Computed values

* tetragonal TiVMnCo [P4mm, no. 99]: SevenNet-0 (machine-learned potential) atomic volume 12 A^3/atom
* monoclinic Ga4PAs2Sb [Pm, no. 6]: LAK atomic volume 25 A^3/atom
* rhombohedral PtCoOSe [R3m, no. 160]: PET-OMAD-S (machine-learned potential) atomic volume 13 A^3/atom
* cubic BAs: DFT (LDA) atomic volume 13 A^3/atom [experiment: volume = 13.63 Å³/atom (diffraction)]
* monoclinic Ni2Al5 [C2/m, no. 12]: EAM (force field) (remark: doubtful: it relaxed to a cell whose proportions differ from the given one's by over 8%) atomic volume 14 A^3/atom
* monoclinic ScInAl2Zn2O8 [Pm, no. 6]: DFT-PBE atomic volume 11 A^3/atom
* orthorhombic CdBiS2Cl [Pnma, no. 62]: SevenNet-0 (machine-learned potential) atomic volume 25 A^3/atom [experiment: volume = 23.76 Å³/atom (293 K, diffraction)]
* PdAs2 [C2/c]: DFT-PBEsol atomic volume 19 A^3/atom [experiment: PdAs2 (Pa-3): volume = 17.81 Å³/atom (diffraction)]
* Hf3VO8 [C222]: PET-OMat-S (machine-learned potential) atomic volume 13 A^3/atom
* tetragonal ZrSiO4 [I4_1/amd, no. 141]: MACE-MPA-0 (machine-learned potential) atomic volume 11 A^3/atom [experiment: volume = 10.99 Å³/atom (diffraction)]
* triclinic HfW3O8 [P1, no. 1]: SevenNet-0 (machine-learned potential) (remark: doubtful: it relaxed to a cell whose proportions differ from the given one's by over 8%) atomic volume 12 A^3/atom
* Heusler MnNi2Sb [Fm-3m]: DFT (LDA) atomic volume 13 A^3/atom [experiment: volume = 13.50 Å³/atom (diffraction)]
* NaBiF4 [R-3m]: PET-OMAD-S (machine-learned potential) atomic volume 15 A^3/atom
* orthorhombic TbAl4 [Imma, no. 74]: DFT-r2SCAN atomic volume 19 A^3/atom
* tetragonal CuPt [P4/mmm, no. 123]: SCAN atomic volume 13 A^3/atom
* orthorhombic ZrO2 [Pca2_1, no. 29]: rigid-ion Morse (force field) atomic volume 11 A^3/atom [experiment: volume = 11.28 Å³/atom (diffraction)]
* zinc-blende SiGe [F-43m, no. 216]: SCAN atomic volume 21 A^3/atom
* SnPtSSe3 [Pm]: vdW-DF-cx atomic volume 23 A^3/atom
* orthorhombic MnFe2Ni3 [Pmmm, no. 47]: MEAM (force field) atomic volume 12 A^3/atom
* monoclinic Ti2PtNiSi2 [P2_1/m, no. 11]: MACE-MPA-0 (machine-learned potential) atomic volume 14 A^3/atom
* tetragonal ScCu2PS2 [I4/mmm, no. 139]: DFT-PBEsol atomic volume 18 A^3/atom
* monoclinic VReSi4 [C2/m, no. 12]: DFT-PBE atomic volume 13 A^3/atom
* InAl3P4 [P3m1]: DFT-PBE atomic volume 22 A^3/atom
* NaCl-type ZnTe: DFT-PBEsol atomic volume 23 A^3/atom [experiment: ZnTe (F-43m): volume = 28.22 Å³/atom (diffraction)]
* CdSnSi2O7 [C2]: DFT-r2SCAN atomic volume 12 A^3/atom
* orthorhombic BiSbSe2I2 [Pmc2_1, no. 26]: PET-OMAD-S+D3(BJ) (machine-learned potential) atomic volume 29 A^3/atom
* cubic La3Sc [Pm-3m, no. 221]: DFT-PBEsol atomic volume 31 A^3/atom
* MgGeN2 [R3m]: DFT-PBEsol atomic volume 12 A^3/atom
* rhombohedral TaMo4 [R-3m, no. 166]: PET-OMat-S (machine-learned potential) atomic volume 16 A^3/atom
* trigonal Sc2Ge2S5 [P-3m1, no. 164]: rev-vdW-DF2 atomic volume 21 A^3/atom
* orthorhombic Ta2NbSi6 [C222, no. 21]: DFT-PBE atomic volume 15 A^3/atom
* orthorhombic Cu3TaSe2S2 [Cmm2, no. 35]: DFT-PBE atomic volume 23 A^3/atom